- Ti2CuGe in No. 123, (001)-plane biaxial strain: +1%, cell clamped out of plane: optPBE-vdW (remark: doubtful: differences from other cells or methods may come from unequal k-meshes, smearings or other settings) softest optical mode frequency at q = 0 (negative if unstable) 106.2 cm-1
- Mn2Fe in No. 15: MEAM (force field) cell volume per atom 12.2 Å^3/atom
- OsGa3 in P42/mnm, -1.2% biaxial strain in the (001) plane: DFT-LDA computed Eg^dir 0.799 eV
- NbMnIrNi in No. 47: r²SCAN softest optical mode frequency at q = 0 (negative if unstable) 145.2 cm-1
- SrPbHf2S4O2 in No. 44: r²SCAN enthalpy of formation -2.19 eV per atom
- Ni3Sn in P63/mmc, +1.6% biaxial strain in the (0001) plane: HSE computed band gap 0.00 eV [measured: unstrained Ni3Sn (P63/mmc): band gap = 0 eV (a metal, no gap)]
- Al2Ir in No. 47: GGA-PBEsol bulk modulus 179 GPa
- CaMgPt2Al in No. 119: PET-OMAD-S (machine-learned potential) elastic stiffness constant C44 26.70 GPa, VRH Poisson's ratio 0.370, longitudinal acoustic velocity (polycrystalline average) 3.934 km/s, aggregate shear-wave velocity VS 1.786 km/s, Debye temperature from elastic constants 223.8 K
- ZnSnBi2 in No. 122: GGA-PBEsol DOS within ~0.2 eV of EF 0.098 states/eV per atom, isotropic shear modulus μ (Hill approximation) 15.90 GPa, modulus of elasticity (Hill average) 42.12 GPa, elastic stiffness constant C11 53.02 GPa, elastic stiffness constant C12 33.44 GPa, elastic stiffness constant C13 32.90 GPa
- ZrHf2TaN4 in No. 10: GGA-PBEsol bulk modulus 296 GPa
- Pb2ZnSe2Te in P-3m1, on the lattice of Pb2CdSe2Te: GGA-PBEsol DOS within ~0.2 eV of EF 0.022 states/eV per atom
- YZrCd2 in No. 123: vdW-DF DOS within ~0.4 eV of EF 0.969 states/eV per atom